Computed values

CuNiCo2O4 [P2/m] by r²SCAN+U => magnetic moment 0.38 μ_B/atom
Rh2CoSn [I4/mmm] by PBEsol => lowest principal resistivity ρ_min at room temperature (phonon scattering only) 7.22 μΩ-cm, average current spin polarisation with electron–phonon scattering alone 74 %, magnitude of the mean phonon-limited current spin polarization 74 %, maximum spin polarization of the phonon-limited current over all directions 83 %
AlHS2 [P21, no. 4] by LDA => 1/α at 30.4 nm (TDDFT) 387.5 nm, 1/α at 58.4 nm (TDDFT) 24.2 nm, TDDFT reflectance at 30.4 nm 0.17 %, TDDFT reflectance at 58.4 nm 6.2 %, absorption length ratio L_abs(30.4 nm)/L_abs(58.4 nm) 16.0
PdAgCs2I5 [P4/mmm, no. 123], start: HSE06 by GW (G0W0@HSE06) => calculated energy band gap 1.34 eV
HfTiH3 [R3m] by PBEsol => crystal density 8.27 g/cc, DOS(EF) 0.38 per eV per atom
WBeN2 [R3m, no. 160] by r²SCAN+rVV10 => atomic volume 8.8 Å³/atom
LiAsSe2 [Cc] by HSE06 => calculated minimum vertical gap between the valence and conduction bands 1.24 eV; vs lab value: band gap 1.11 eV (powder)
SnBeF4 [Pmn21, no. 31] by r²SCAN => crystal density 3.88 g/cc, E_coh 4.71 eV per atom